First-principles data

Calculations on Sc6Fe2Hg [Immm] with r2SCAN yield a modulus of rigidity of 33 GPa and a modulus of elasticity of 86 GPa.

Calculations on Zn3In2Te6 [R3] with a fit to the RPA's screening (on r2SCAN's bands) yield a screening parameter μ of 1.14 Å⁻¹.

Calculations on CdGa4As4Se [R3m] with HSE06 yield a calculated bandgap energy of 1.1 eV.

With r2SCAN, we obtain for a (211)-oriented surface of chalcopyrite zinc tin phosphide [I-42d] an E_surf of 0.8 J/m2.

Calculations on thallic sulfide [Cmc2_1] with r2SCAN yield a net magnetic moment μ of 0.0 Bohr magnetons per atom.

With PBE0, we obtain for Sm3WO6Cl3 [P6_3/m] (remark: 4f levels left out) a calculated bandgap energy of 5.2 eV.

Calculations on Hf2SnP [P6_3/mmc] with the Boltzmann equation for a metal (on r2SCAN's electron-phonon coupling, with PBEsol's spin-orbit correction) yield a r2SCAN electron mean free path at 300 K, including any spin-orbit correction of 2.8 nm, a resistivity due to phonon scattering at 300 K, calculated with the r2SCAN functional and any correction for spin-orbit interaction of 62.30 μΩ cm, a r2SCAN square-wire resistivity ρ (w = 8 nm, T = 300 K, any SOC correction included) of 72.0 μΩ cm, a Drude scattering time τ at 300 K of 4.64 fs, a ratio of worst-direction to best-direction resistivity in r2SCAN, after any SOC correction of 1.43 and an electrical resistivity due to phonon scattering at 300 K in the direction of highest conductivity (r²SCAN plus any spin-orbit coupling correction) of 56.05 μΩ cm.

Calculations on a (103)-oriented surface of Zn2OS [I-42d] with r2SCAN yield an E_surf of 0.8 J/m2.

With HSE06, we obtain for AgHgS [C2/m] a calculated bandgap energy of 2.3 eV.

Calculations on KCuZrSe3 [Cmcm] with an optimally tuned hybrid (PBE-based) yield a tuned short-range exact-exchange mixing parameter of 32.2 % and a Wannier function spread (tuning orbital) of 2.64 Å².

Calculations on BiCuP2Se6 [P-31c] with r2SCAN+rVV10 yield a cell volume per atom of 25 Å³/atom. As measured, it has a volume of 24.57 Å³/atom (293 K, diffraction).

Calculations on K2ZnSnTe4 [I-42m] with r2SCAN yield a density of 4.75 g/cm3, an energy relative to the most stable decomposition products of -3 meV per atom and a cohesive energy of 2.72 eV atom⁻¹.

Calculations on Ba2AsCl [R-3m] with r2SCAN+rVV10 yield a cell volume per atom of 36 Å³/atom.

With r2SCAN, we obtain for a (114)-oriented surface of TaMn3Pd12 [P4/mmm] an E_surf of 1.6 J/m2.

With PBEsol, we obtain for CaPd2Au4 [I4/mmm] a K0 of 137 GPa.

With a fit to the RPA's screening (on r2SCAN's bands), we obtain for Mg3MoN4 [Pmn21] a screening parameter μ of 1.33 Å⁻¹.

Calculations on niobium subcarbide [P-3m1] with r2SCAN yield a Drude plasma frequency calculated with r2SCAN of 3.12 eV, an electrical resistivity of a square nanowire 8 nm wide at 300 K (r2SCAN) of 51.9 μΩ cm, a phonon-limited resistivity at 77 K from the Ziman formula (r2SCAN) of 2.51 μΩ cm, a Drude mean free time of electrons at 300 K from the r2SCAN functional of 21.6 fs, a temperature coefficient of resistivity (TCR) due to electron-phonon scattering at 300 K, calculated with r2SCAN of 0.415 % per K and a r2SCAN electrical resistivity anisotropy ratio (max/min) of 1.19.

Calculations on Mg5Ta3N8 [R-3m] with r2SCAN yield a highest zone-centre vibrational wavenumber excluding the longitudinal-optical (LO) shift of 712 cm-1, a min. optical phonon freq. of 48 cm-1 and an RMS phonon frequency of 420 cm-1.

Calculations on Bi7O5F11 [C2] with r2SCAN yield a modulus of rigidity of 31 GPa and a modulus of elasticity of 81 GPa.

Calculations on the (011) surface of Li4Ni3Ti5O16 [P2/m] with r2SCAN+U yield an E_surf of 1.2 J/m2.

With r2SCAN, we obtain for Ba2YNi3O7 [Pmmm] a cell volume per atom of 13 Å³/atom.

Calculations on calcite-type scandium borate with r2SCAN yield a K0 of 176 GPa. In experiments on it, the bulk modulus is 166 GPa (synchrotron powder XRD in a diamond anvil cell at room temperature).

Calculations on LaNi4Pt [Cmmm] with r2SCAN yield a cell volume per atom of 15 Å³/atom.

With r2SCAN, we obtain for a (100)-oriented surface of Sm4IrTl [F-43m] an E_surf of 1.1 J/m2.